compound, space group, system, functional, plasma frequency ωp of the free electrons [eV], experimental value
B1 lanthanum monotelluride, -, -, "r2SCAN, from the optical spectrum", 4.96, -
Ni2BiS, "Pmma, no. 51", -, "r2SCAN, from the optical spectrum", 3.13, -
Ta3Ir4Al, "P4/mmm, no. 123", -, "r2SCAN, from the optical spectrum", 6.63, -
Ba6PtCu, "Amm2, no. 38", -, "r2SCAN, from the optical spectrum", 1.71, -
Pt3Pb2Te2, R-3m, -, "r2SCAN, from the optical spectrum", 3.12, -
Y3Ge2, P4/mbm, -, "r2SCAN, from the optical spectrum", 2.74, -
double perovskite Sr2CoOsO6, "I4/m, no. 87", -, "r2SCAN, from the optical spectrum", 1.60, -
Mg7Pt2Au2, "I4/mmm, no. 139", -, "r2SCAN, from the optical spectrum", 6.28, -
Ca5CuPb3, "P6_3/mcm, no. 193", "wavelength: 555, thickness: 200", "PBEsol, from the optical spectrum", 2.33, -
MgAs2, "C2/m, no. 12", -, "r2SCAN+rVV10, from the optical spectrum", 6.37, -
2H-tantalum(IV) sulfide, -, "wavelength: 800, thickness: 10", "r2SCAN, from the optical spectrum", 3.00, "plasma energy 2.98 eV (roughly, in the basal plane, from the integrated optical conductivity, on a single crystal)"
ZrNbP, "Pnma, no. 62", -, "r2SCAN, from the optical spectrum", 3.28, -